Calculated properties

When ulexite (NaCaB₅O₆(OH)₆·5H₂O) is calculated with revTPSS, the G_iso is 16.2 GPa, the E (polycrystalline average) is 41.2 GPa, the aggregate Poisson's ratio is 0.276, the second-order elastic constant C11 is 69.1 GPa, the second-order elastic constant C12 is 13.6 GPa and the second-order elastic constant C13 is 14.9 GPa.
When rock salt vanadium(III) nitride (Fm-3m) is calculated with r²SCAN0, the G_iso is 211 GPa, the E (polycrystalline average) is 503 GPa, the aggregate Poisson's ratio is 0.193, the second-order elastic constant C11 is 648 GPa, the second-order elastic constant C12 is 85.7 GPa and the second-order elastic constant C13 is 85.7 GPa. Experimentally, it has a shear modulus of 159 GPa (isotropic average) and a Young's modulus of 380 GPa (cubic, 298 K). Experimentally, VN (Fm-3m) has a Poisson's ratio of 0.256 (film, VRH average of measured elastic constants). Experimentally, VN (cubic, Fm-3m) has a C11 of 537 GPa (epitaxial single-crystal film on MgO(001), 2.6 um thick, SAW velocity directional variation) and a C12 of 142 GPa (epitaxial single-crystal film on MgO(001), 2.6 um thick, SAW velocity directional variation).
When Ti3AlC2 (P63/mmc) is calculated with r²SCAN0, the G_iso is 156 GPa, the E (polycrystalline average) is 365 GPa, the aggregate Poisson's ratio is 0.172, the second-order elastic constant C11 is 427 GPa, the second-order elastic constant C12 is 83.8 GPa and the second-order elastic constant C13 is 75.0 GPa. In experiments on it, the shear modulus is 124 GPa (295 K, pulse-echo ultrasound), the Young's modulus is 288 GPa (ceramic) and the Poisson's ratio is 0.2 (295 K, pulse-echo ultrasound).
When rock salt nickelous oxide is calculated with HSE06, the G_iso is 108 GPa, the E (polycrystalline average) is 276 GPa, the aggregate Poisson's ratio is 0.283, the second-order elastic constant C11 is 390 GPa, the second-order elastic constant C12 is 123 GPa and the second-order elastic constant C13 is 123 GPa. When it is measured, the shear modulus is 90.77 GPa (single crystal, 298 K), the Young's modulus is 231.9 GPa (single crystal, 298 K), the Poisson's ratio is 0.28 (single crystal, 298 K), the C11 is 271 GPa (298 K, ultrasonic) and the C12 is 125 GPa (NaCl-type, 296 K).
When Bi12GeO20 (I23) is calculated with LAK, the G_iso is 30.8 GPa, the E (polycrystalline average) is 78.6 GPa, the aggregate Poisson's ratio is 0.274, the second-order elastic constant C11 is 118 GPa, the second-order elastic constant C12 is 28.3 GPa and the second-order elastic constant C13 is 28.3 GPa. In experiments on it, the shear modulus is 32 GPa, the Young's modulus is 82 GPa, the Poisson's ratio is 0.216 (cubic, single crystal, 295 K, Hill average of single-crystal constants, adiabatic, resonance), the C11 is 128 GPa (single crystal, 300 K) and the C12 is 29.42 GPa (single crystal, 300 K).
We ran optB86b-vdW on SmAlO3 (Pnma) and found that its G_iso is 117 GPa, its E (polycrystalline average) is 292 GPa, its aggregate Poisson's ratio is 0.244, its second-order elastic constant C11 is 297 GPa, its second-order elastic constant C12 is 104 GPa and its second-order elastic constant C13 is 113 GPa. In the lab, it shows a shear modulus of 123 GPa (perovskite, isotropic aggregate value).
We ran vdW-DF-cx on tongbaite (trichromium dicarbide) and found that its G_iso is 181 GPa, its E (polycrystalline average) is 462 GPa, its aggregate Poisson's ratio is 0.275, its second-order elastic constant C11 is 518 GPa, its second-order elastic constant C12 is 236 GPa and its second-order elastic constant C13 is 246 GPa. Experiment gives it a shear modulus of 182 GPa (polycrystal, ultrasonic interferometry), a Young's modulus of 400 GPa (orthorhombic, approximate value) and a Poisson's ratio of 0.22 (orthorhombic).
When cubic tantalum(IV) carbide is calculated with rev-vdW-DF2, the G_iso is 224 GPa, the E (polycrystalline average) is 548 GPa, the aggregate Poisson's ratio is 0.227, the second-order elastic constant C11 is 753 GPa, the second-order elastic constant C12 is 125 GPa and the second-order elastic constant C13 is 125 GPa. Experiment gives TaC (Fm-3m) a shear modulus of 221 GPa, a Young's modulus of 560 GPa, a Poisson's ratio of 0.24 (experiment of Brown et al. 1966), a C11 of 595 GPa (B1, single crystal, ultrasonics) and a C12 of 150 GPa (B1, single crystal, neutron data).
When CsCl-type titanium nickelide is calculated with vdW-DF2, the G_iso is 22.1 GPa, the E (polycrystalline average) is 63.0 GPa, the aggregate Poisson's ratio is 0.425, the second-order elastic constant C11 is 154 GPa, the second-order elastic constant C12 is 134 GPa and the second-order elastic constant C13 is 134 GPa. Measurements on it find a Young's modulus of 83 GPa (austenite), a Poisson's ratio of 0.33 (austenite, typical value for wire), a C11 of 180 GPa (B2) and a C12 of 150 GPa (B2). Measurements on TiNi (phase not stated) find a shear modulus of 27 GPa (parent (austenite) phase).
We ran AM05 on helvite (Be₃Mn₄Si₃O₁₂S) and found that its G_iso is 44.1 GPa, its E (polycrystalline average) is 117 GPa, its aggregate Poisson's ratio is 0.329, its second-order elastic constant C11 is 160 GPa, its second-order elastic constant C12 is 91.1 GPa and its second-order elastic constant C13 is 91.1 GPa.
When H-phase Ti₂CS is calculated with OFR2, the G_iso is 140 GPa, the E (polycrystalline average) is 338 GPa, the aggregate Poisson's ratio is 0.206, the second-order elastic constant C11 is 351 GPa, the second-order elastic constant C12 is 104 GPa and the second-order elastic constant C13 is 111 GPa. As measured, Ti2CS (P63/mmc) has a shear modulus of 125 GPa (hexagonal 211 MAX phase, ceramic, 300 K, ultrasonic echo-pulse), a Young's modulus of 290 GPa (211 MAX phase) and a Poisson's ratio of 0.16 (ultrasonic pulse-echo sound velocities).
We ran HSE06+D3 on MAX-phase Ti₂GeC and found that its G_iso is 138 GPa, its E (polycrystalline average) is 334 GPa, its aggregate Poisson's ratio is 0.213, its second-order elastic constant C11 is 356 GPa, its second-order elastic constant C12 is 96.9 GPa and its second-order elastic constant C13 is 120 GPa.
When cubic rubidium tetrahydridoborate (F-43m) is calculated with r²SCAN+rVV10, the G_iso is 9.49 GPa, the E (polycrystalline average) is 23.8 GPa, the aggregate Poisson's ratio is 0.253, the second-order elastic constant C11 is 40.5 GPa, the second-order elastic constant C12 is 3.8 GPa and the second-order elastic constant C13 is 3.8 GPa.
We ran PBE+D3 on SrIn2As2 (P63/mmc) and found that its G_iso is 29.4 GPa, its E (polycrystalline average) is 73.2 GPa, its aggregate Poisson's ratio is 0.245, its second-order elastic constant C11 is 89.4 GPa, its second-order elastic constant C12 is 26.4 GPa and its second-order elastic constant C13 is 28.0 GPa.
We ran PBE0 on cubic Laves phase HfV₂ and found that its G_iso is 70.5 GPa, its E (polycrystalline average) is 178 GPa, its aggregate Poisson's ratio is 0.261, its second-order elastic constant C11 is 224 GPa, its second-order elastic constant C12 is 52.5 GPa and its second-order elastic constant C13 is 84.9 GPa. Experiment gives HfV2 (Fd-3m) a Poisson's ratio of 0.37 (300 K, ultrasonic), a C11 of 128 GPa (Laves C15, 200 K) and a C12 of 102 GPa (Laves C15, 200 K).
We ran optB86b-vdW on KF (Fm-3m) and found that its G_iso is 18.3 GPa, its E (polycrystalline average) is 46.5 GPa, its aggregate Poisson's ratio is 0.270, its second-order elastic constant C11 is 75.9 GPa, its second-order elastic constant C12 is 12.6 GPa and its second-order elastic constant C13 is 12.6 GPa. Experiment gives it a shear modulus of 16.41 GPa (rock salt, 300 K, Hill average of single-crystal constants, ultrasonic pulse), a Young's modulus of 41 GPa, a Poisson's ratio of 0.274 (298 K), a C11 of 65.6 GPa (single crystal, 300 K) and a C12 of 14.27 GPa (single crystal, 298 K).
When zinc blende copper monoiodide is calculated with r²SCAN, the G_iso is 16.3 GPa, the E (polycrystalline average) is 43.5 GPa, the aggregate Poisson's ratio is 0.333, the second-order elastic constant C11 is 55.8 GPa, the second-order elastic constant C12 is 37.4 GPa and the second-order elastic constant C13 is 37.4 GPa. Experimentally, it has a C11 of 45.1 GPa (sphalerite) and a C12 of 30.7 GPa (sphalerite).
When rock salt lithium chloride (Fm-3m) is calculated with LDA, the G_iso is 27.6 GPa, the E (polycrystalline average) is 67.5 GPa, the aggregate Poisson's ratio is 0.225, the second-order elastic constant C11 is 76.4 GPa, the second-order elastic constant C12 is 23.2 GPa and the second-order elastic constant C13 is 23.2 GPa. As measured, it has a shear modulus of 19.23 GPa (rock salt, 295 K, Hill average of measured single-crystal constants, ultrasonic pulse), a Young's modulus of 47.97 GPa (NaCl structure, polycrystal, 298 K, Voigt-Reuss-Hill average of single-crystal constants, from single-crystal elastic constants), a Poisson's ratio of 0.248 (rock salt, 295 K, Hill average of measured single-crystal constants, ultrasonic pulse), a C11 of 49.3 GPa (at room temperature, on a single crystal) and a C12 of 23.1 GPa (single crystal, 300 K).
When rock-salt YS (Fm-3m) is calculated with PBE, the G_iso is 43.4 GPa, the E (polycrystalline average) is 113 GPa, the aggregate Poisson's ratio is 0.301, the second-order elastic constant C11 is 229 GPa, the second-order elastic constant C12 is 27.5 GPa and the second-order elastic constant C13 is 27.5 GPa. Experiment gives YS (Fm-3m) a shear modulus of 48.9 GPa (from the elastic constants, on a single crystal), a Young's modulus of 125.5 GPa (single crystal, isotropic average of ultrasonic single-crystal elastic constants), a Poisson's ratio of 0.284 (NaCl type, polycrystal), a C11 of 250 GPa and a C12 of 20 GPa.
We ran SCAN on trigonal calcium dihydroxide (P-3m1) and found that its G_iso is 33.1 GPa, its E (polycrystalline average) is 80.2 GPa, its aggregate Poisson's ratio is 0.212, its second-order elastic constant C11 is 123 GPa, its second-order elastic constant C12 is 35.6 GPa and its second-order elastic constant C13 is 19.5 GPa. Experimentally, it has a shear modulus of 21.2 GPa (single crystal, Brillouin scattering), a Young's modulus of 38 GPa, a Poisson's ratio of 0.225 (portlandite, polycrystal average from single-crystal elastic constants, Brillouin spectroscopy), a C11 of 102 GPa (single crystal, Brillouin scattering), a C12 of 32.1 GPa (single crystal, Brillouin scattering) and a C13 of 8.4 GPa (single crystal, Brillouin scattering).
When olivine dimagnesium silicate is calculated with revPBE+D3, the G_iso is 80.2 GPa, the E (polycrystalline average) is 198 GPa, the aggregate Poisson's ratio is 0.237, the second-order elastic constant C11 is 195 GPa, the second-order elastic constant C12 is 70.4 GPa and the second-order elastic constant C13 is 67.1 GPa. As measured, Mg2SiO4 (Pnma) has a shear modulus of 80 GPa (olivine), a Young's modulus of 201.39 GPa (forsterite) and a Poisson's ratio of 0.241 (295 K, Voigt-Reuss-Hill average of measured elastic constants).
We ran vdW-DF3-opt2 on Be4Si2O7(OH)2 (Cmc21) and found that its G_iso is 75.2 GPa, its E (polycrystalline average) is 167 GPa, its aggregate Poisson's ratio is 0.110, its second-order elastic constant C11 is 207 GPa, its second-order elastic constant C12 is 7.7 GPa and its second-order elastic constant C13 is 22.8 GPa.
When rock salt caesium hydride is calculated with vdW-DF2, the G_iso is 7.12 GPa, the E (polycrystalline average) is 17.4 GPa, the aggregate Poisson's ratio is 0.223, the second-order elastic constant C11 is 25.1 GPa, the second-order elastic constant C12 is 3.2 GPa and the second-order elastic constant C13 is 3.2 GPa.
When paraelectric rubidium dihydrogen orthophosphate (I-42d) is calculated with LDA, the G_iso is 18.0 GPa, the E (polycrystalline average) is 46.5 GPa, the aggregate Poisson's ratio is 0.291, the second-order elastic constant C11 is 106 GPa, the second-order elastic constant C12 is -15.5 GPa and the second-order elastic constant C13 is 20.3 GPa. Measurements on RbH2PO4 (I-42d) find a C11 of 63 GPa (single crystal), a C12 of -6.4 GPa (tetragonal, single crystal, 298 K) and a C13 of 14.92 GPa (tetragonal, single crystal, 293 K).
We ran r²SCAN+rVV10 on normal spinel magnesium aluminium oxide and found that its G_iso is 107 GPa, its E (polycrystalline average) is 272 GPa, its aggregate Poisson's ratio is 0.277, its second-order elastic constant C11 is 285 GPa, its second-order elastic constant C12 is 162 GPa and its second-order elastic constant C13 is 162 GPa. In experiments on it, the shear modulus is 106 GPa (294 K, impulse excitation of vibration), the Young's modulus is 260 GPa (ceramic), the Poisson's ratio is 0.26 (spinel, polycrystal, 293 K), the C11 is 282.9 GPa (spinel, single crystal, 298 K, adiabatic, synthetic crystal, ultrasonic pulse-echo-overlap) and the C12 is 155.4 GPa (spinel, single crystal, MHz ultrasonics).
We ran LDA on orthorhombic beryllium aluminium oxide (Pnma) and found that its G_iso is 162 GPa, its E (polycrystalline average) is 395 GPa, its aggregate Poisson's ratio is 0.223, its second-order elastic constant C11 is 442 GPa, its second-order elastic constant C12 is 128 GPa and its second-order elastic constant C13 is 116 GPa. Experiment gives it a shear modulus of 160 GPa (single crystal, aggregate average of measured single-crystal elastic constants), a Young's modulus of 446 GPa and a Poisson's ratio of 0.3.
We ran r²SCAN+D4 on cubic Cs₂KMnF₆ (Fm-3m) and found that its G_iso is 19.2 GPa, its E (polycrystalline average) is 49.6 GPa and its aggregate Poisson's ratio is 0.295.
When skutterudite iridium triarsenide is calculated with HSEsol, the G_iso is 105 GPa, the E (polycrystalline average) is 259 GPa, the aggregate Poisson's ratio is 0.232, the second-order elastic constant C11 is 313 GPa, the second-order elastic constant C12 is 85.1 GPa and the second-order elastic constant C13 is 85.1 GPa.
We ran revPBE on hexagonal Re₂C (P6₃/mmc) and found that its G_iso is 261 GPa, its E (polycrystalline average) is 641 GPa, its aggregate Poisson's ratio is 0.228, its second-order elastic constant C11 is 711 GPa, its second-order elastic constant C12 is 216 GPa and its second-order elastic constant C13 is 195 GPa.
We ran HSE06 on Nb₂CAs MAX phase and found that its G_iso is 145 GPa, its E (polycrystalline average) is 359 GPa, its aggregate Poisson's ratio is 0.240, its second-order elastic constant C11 is 381 GPa, its second-order elastic constant C12 is 122 GPa and its second-order elastic constant C13 is 167 GPa.
When cubic PrFe₄P₁₂ (Im-3) is calculated with PBE0, the G_iso is 132 GPa, the E (polycrystalline average) is 314 GPa, the aggregate Poisson's ratio is 0.189, the second-order elastic constant C11 is 354 GPa, the second-order elastic constant C12 is 75.7 GPa and the second-order elastic constant C13 is 75.7 GPa.
We ran vdW-DF2 on rock salt hafnium(IV) carbide and found that its G_iso is 166 GPa, its E (polycrystalline average) is 397 GPa, its aggregate Poisson's ratio is 0.195, its second-order elastic constant C11 is 445 GPa, its second-order elastic constant C12 is 103 GPa and its second-order elastic constant C13 is 103 GPa. When it is measured, the shear modulus is 179 GPa (ceramic, 298 K, self-bonded sintered compact), the Young's modulus is 460 GPa, the Poisson's ratio is 0.18 (cubic), the C11 is 500 GPa (B1 NaCl, 298 K) and the C12 is 114 GPa (B1 NaCl, 298 K).